We ran SevenNet-l3i5 (machine-learned potential) on ScCu2AlO4 (P-3m1) and found that its compression modulus is 148 GPa.

When Na2Mn2PAs (P4mm) (no spin) is calculated with AM05 (remark: doubtful: it includes the strain energy of another functional's geometry), the energy relative to the FM-initialized state is 138.3 meV per Mn atom.

We ran r2SCAN on Y2In3AlN6 (Cm) and found that its unit-cell edge length a is 14.04 angstrom, its b-axis length is 3.347 angstrom, its lattice constant c is 6.761 angstrom, its mass per unit volume is 6.820 g/cm^3, its mean nearest-neighbour (NN) spacing is 2.182 angstrom and its conventional unit-cell parameter β is 104.0 °.

We ran Stillinger-Weber (force field) on a two-dimensional crystal of WMoS4 (uniaxially strained by +2% along a shortest lattice vector, transverse dimensions unchanged) and found that its elastic strain energy is 3.980 meV per atom and its 2D uniaxial stress σ (positive in tension) is 2.219 N/m.

When VReS4 (P-3m1) (at 0.5 GPa) is calculated with rev-vdW-DF2, the unit-cell edge length a is 3.153 angstrom, the lattice constant c is 23.43 angstrom, the mass per unit volume is 6.015 g/cm^3 and the mean nearest-neighbour (NN) spacing is 2.372 angstrom.

We ran r2SCAN on cubic BaTiO3 (Pm-3m starting model) and found that its calculated E_gap is 2.20 eV. As measured, BaTiO3 (Pm-3m) has a band gap of 3.41 eV (thermal gap from high-temperature equilibrium conductivity (above 600 C), conductivity minimum vs PO2).

When HfTi3N4 (C2/m) is calculated with r2SCAN, the V/N is 10.1 Å³ per atom.

When CdZn3O4 (P-43m) is calculated with PBEsol, the Voigt-Reuss-Hill Poisson ratio ν_VRH is 0.391, the polycrystalline longitudinal sound velocity is 5.404 km/s, the aggregate shear-wave velocity V_S is 2.283 km/s and the θ_D from the mean sound velocity is 328.2 K.

When rock-salt TiN (Fm-3m) (+3% biaxial strain in the (110) plane) is calculated with PBEsol (remark: without LO-TO splitting), the highest optical phonon frequency at Γ is 516 cm-1.

When Au2AsPO8 (C2) (+1.5% biaxial strain in the (001) plane, other dimensions held) is calculated with PBE, the calculated E_gap is 1.65 eV.

When CoPd2NiGe4 (Pm) (ε_[001] = -0.75%, uniaxial) is calculated with AM05, the density of electronic states g(E) within roughly 0.2 eV on either side of the Fermi level is 0.312 states/eV per atom.

When PbFCl-type BaFCl ((001)-plane biaxial strain: +0.8%) is calculated with PET-OMat-S (machine-learned potential), the V/N is 24.5 Å³ per atom. When unstrained BaFCl (P4/nmm) is measured, the volume is 23.25 Å³/atom (diffraction).

We ran PBE on a two-dimensional crystal of NbWS4 (in-plane uniaxial ε = +1%, ⊥ shortest lattice translation) and found that its work function φ is 5.90 eV.

We ran PBE on TaC (P-6m2) (lattice parameters set to TaN values) and found that its density of electronic states g(E) within roughly 0.2 eV on either side of the Fermi level is 0.719 states/eV per atom and its Fermi-surface average of v_F is 4.150 10⁵ m/s.

We ran rVV10 on SnGeO4 (P-3m1) (+2% biaxial strain in the (0001) plane) and found that its V/N is 12.9 Å³ per atom.

When GeBi3SbS7 (P3m1) (-3% biaxial strain in the (0001) plane) is calculated with LDA (remark: doubtful: the gap is so narrow that the bands may be inverted), the conduction-band effective mass is 0.16 m_0.

We ran WC on Al5P4As (I-4m2) and found that its ΔE_f is -0.58 eV/atom.

We ran PBEsol on La2ScYO6 (P2_1/c) and found that its mass per unit volume is 6.020 g/cm^3, its mean nearest-neighbour (NN) spacing is 2.170 angstrom, its unit-cell edge length a is 5.736 angstrom, its b-axis length is 5.917 angstrom, its lattice constant c is 10.02 angstrom and its conventional unit-cell parameter β is 124.6 °.

We ran r2SCAN+D3(BJ)-ATM on Ca4GeN4 (P2_1/c) ((010)-plane biaxial strain: -1.5%) and found that its calculated min. direct gap is 1.871 eV.

We ran PBE on B1 KBr and found that its compression modulus is 13 GPa. Experimentally, it has a bulk modulus of 14.8 GPa (NaCl structure, 298 K, adiabatic).

We ran HSE06 on a two-dimensional crystal of Sb2S3 (in-plane strain: +1%, biaxial) and found that its VBM depth below vacuum is 6.20 eV.

When double perovskite Ba2YNbO6 (+2% biaxial strain parallel to (111), zero out-of-plane strain) is calculated with rev-vdW-DF2 (remark: doubtful: the result may have an error that comes from the set-up or the analysis), the reciprocal of the direction-averaged inverse hole effective mass is 1.442 m_0.

We ran PBE on Ti4GaAl3 (Pmmm) ((010)-plane biaxial strain: +0.5%) and found that its unit-cell edge length a is 2.839 angstrom, its b-axis length is 5.620 angstrom, its lattice constant c is 8.128 angstrom, its mass per unit volume is 4.381 g/cm^3, its mean nearest-neighbour (NN) spacing is 2.807 angstrom and its minimum first-shell coordination distance d_min of Ga is 2.810 angstrom.

We ran PBEsol on Ti2Zr2MoC5 (R3m) (+1.5% biaxial strain in the (0001) plane) and found that its V/N is 11.2 Å³ per atom.